Computed values

Calculations on IrPt<sub>2</sub>Fe (#47) with GGA-PBEsol (remark: not the ground state) yield an E<sub>form</sub> of -0.03 eV atom⁻¹.

Calculations on MgTi<sub>2</sub>Sn (#123) with GGA-PBEsol (remark: without LO-TO splitting) yield a maximum zone-center phonon frequency (no LO-TO splitting) of 300 cm^-1.

With Tersoff (force field), we obtain for hexagonal-diamond Ge (#194) (initial structure: lonsdaleite) an average volume per atom of 22.6 Å3/atom. Experiment gives Ge (Fd-3m) a volume of 22.64 Å³/atom (298 K, diffraction).

Calculations on FrLuTe<sub>2</sub> (#194) with MS0 yield an E<sub>form</sub> of -1.37 eV atom⁻¹.

Calculations on Cs2KNaOI2 (Immm) (+2.4% biaxial strain in the (001) plane, other dimensions held) with B3LYP+SOC yield a theoretical band-gap energy of 3.03 eV.

Calculations on Rb2CaThTe4 (P2/m) with GGA-PBEsol yield a direction-averaged hole mass m<sub>h</sub> (harmonic mean) of 0.520 mₑ, a shear modulus (VRH average) of 14.81 GPa, a Hill-averaged Young's modulus of 37.47 GPa, a polycrystalline Poisson's ratio ν (Hill average) of 0.265 and a polycrystalline P-wave velocity of 2.983 km/s.

Calculations on TiPd<sub>5</sub>P (#123) with r²SCAN yield an average volume per atom of 14.9 Å3/atom.

With GGA-PBEsol, we obtain for ordered Mg<sub>0.5</sub>Zn<sub>0.5</sub>S<sub>0.5</sub>Se<sub>0.5</sub> (#160) ((10-10) biaxial strain, ε = +1.5%) a lowest ω<sub>opt</sub>(Γ) (< 0 if imaginary) of 38.29 cm^-1, an orientationally averaged electronic relative permittivity ε<sub>r</sub>,∞ of 5.585 and a polarization-averaged long-wavelength refractive index of 2.363.